Computed values

Experimentally, SbSeBr (Pnma) has a = 8.321, b = 4.017, c = 10.23 Å (film, X-ray diffraction, on the paper's own axes). We ran PBE+D3(BJ) on SbSeBr (antimony selenide bromide) (Pnma, orthorhombic) and found that its a is 8.271 Å, its b-axis length is 3.995 Å and its c-axis lattice parameter is 10.21 Å.

As measured, bulk KCl (Fm-3m) has a band gap of 8.69 eV (ambient conditions). When the (110) facet of KCl (muriate of potash) (6.8-Å-thick slab) is calculated with HSE, the calculated energy band gap is 5.26 eV.

When the point defect Pd$_{Ir}$ (next to 8 Ir and 4 Li) in Li-Ir compound LiIr$_3$ (Imm2, orthorhombic) (6.67% Pd-doped) is calculated with GGA-PBE, the electronic density of states near the Fermi level (within about 0.4 eV) is 0.653 states/eV per atom.

We ran GGA-PBEsol on a 2D sheet of ordered MoReSe$_{0.5}$S$_{3.5}$ (remark: doubtful) and found that its work function is 4.38 eV.

We ran SevenNet-0 (machine-learned potential) on Zr$_3$CN$_2$ (P-3m1, trigonal) and found that its frequency of the lowest Γ-point optical mode (negative values denote imaginary frequencies) is 111.4 1/cm.

We ran r²SCAN on the Hf-Al compound Hf$_2$Al$_3$ (Fdd2, orthorhombic) and found that its electronic density of states near the Fermi level (within about 0.4 eV) is 0.467 states/eV per atom.

When a 2D sheet of PdTa$_2$TeS$_2$Se$_3$ is calculated with MACE-MPA-0 (machine-learned potential), the ΔE$_f$ is -0.69 eV/atom.

When the (11-20) surface of YAlO3 (R-3c) (7.9 Å film) is calculated with SevenNet-l3i5+D3(BJ) (machine-learned potential), the γ$_{surf}$ is 1.64 J/m².

We ran GGA-PBEsol on the point defect Pt$_{Na}$ in thenardite (anhydrous sodium sulfate) (Fddd, orthorhombic) (1/8 substitution) and found that its substitution energy E$_{sub}$ is 6.37 eV.

We ran RPBE on the point defect Fe$_{Al}$ in Pt-Cu-Al compound PtCuAl$_4$ (I422, tetragonal) (1/16 substitution) and found that its electronic density of states near the Fermi level (within about 0.4 eV) is 0.428 states/eV per atom, its degree of spin polarisation around E$_F$ is -11.85 %, its net μ$_{spin}$ per cell is 2.729 μ_B and its highest spin moment of any atom is 2.712 μ_B.

When TaVTeSe7 (P1) is calculated with GGA-PBEsol (remark: doubtful: it includes the strain energy of another functional's geometry), the excess enthalpy over a mechanical mixture of P422 TaVTe$_8$ and P422 TaVSe$_8$ is 1.004 meV atom⁻¹.

We ran rev-vdW-DF2 on the point defect V$_{Se}^{0}$ in ordered Ti$_{0.5}$Zr$_{0.5}$SSe (P-3m1, trigonal) (24-atom host supercell, chemical potentials taken from the elemental phases) and found that its defect formation enthalpy ΔH$_f$ is 3.03 eV.

We ran GGA-PBEsol on ordered Ga$_{0.2}$Al$_{0.8}$P$_{0.6}$As$_{0.4}$ (R3m, rhombohedral) and found that its a is 3.925 Å, its c-axis lattice parameter is 48.05 Å, its ρ$_{calc}$ is 3.267 g/cm^3, its mean NN distance is 2.389 Å and its shortest nearest-neighbor distance is 2.372 Å.

When W substituting for Mo (next to 1 Mo, 4 Si, 6 Ta and 4 Zr) in Zr3Ta3Mo2Si4 (Amm2) (1 in 4) is calculated with PET-OMat-S (machine-learned potential), the substitution energy E$_{sub}$ is 0.19 eV.

When a (111)-oriented film of Pt (platinum) (about 14 Å thick, with gold in place of the outermost platinum) is calculated with WC, the work function is 5.43 eV.

We ran r²SCAN on the (110) CsCl-type NiMn surface (10.3-Å-thick slab) and found that its electronic density of states near the Fermi level (within about 0.2 eV) is 0.555 states/eV per atom, its degree of spin polarisation around E$_F$ is -42.41 % and its highest spin moment of any atom is 3.977 μ_B.

We ran BLYP on the (001) rocksalt scandium monocarbide surface (Fm-3m, cubic) (13.9-Å-thick slab) (remark: doubtful: it includes the strain energy of another functional's geometry) and found that its γ$_{surf}$ is 1.08 J/m².

We ran LDA (VWN) on the (0001) facet of Au-Mg compound Au$_3$Mg$_2$ (P-3m1, trigonal) (5.6-Å-thick slab) and found that its calculated energy band gap is 0.00 eV.

We ran r²SCAN on the (001) facet of Ta-Mo compound Ta$_6$Mo (C2/m, monoclinic) (21.7-Å-thick slab) (remark: doubtful: it includes the strain energy of another functional's geometry) and found that its γ$_{surf}$ is 2.97 J/m².

When the point defect V$_{O}^{0}$ (next to 2 Ti) in BaTiO$_3$ (barium titanium oxide) (Pm, monoclinic) (30-atom host supercell, chemical potentials taken from the elemental phases) is calculated with GGA-PBEsol, the defect formation enthalpy ΔH$_f$ is 5.39 eV.

We ran DFT-LDA on the (11-20) facet of hafnium tantalum carbide (HfTaC$_2$) (R-3m, rhombohedral) (7.9-Å-thick slab) and found that its γ$_{surf}$ is 3.91 J/m².

We ran r²SCAN on the (100) facet of ScTaO$_4$ (scandium orthotantalate) (Cmmm, orthorhombic) (10.0-Å-thick slab) and found that its γ$_{surf}$ is 2.37 J/m².

When a 2D sheet of InI (indium monoiodide) (Cmcm, orthorhombic) (3 layers thick) is calculated with rev-vdW-DF2, the calculated minimum direct band gap is 1.525 eV.

We ran r²SCAN on PbCdHgSeTe2 (Cm) (remark: doubtful: the cell and its end members may not have kept one structure) and found that its excess enthalpy over a mechanical mixture of Cm PbCd$_2$SeTe$_2$ and Cm PbHg$_2$SeTe$_2$ is 1.675 meV atom⁻¹.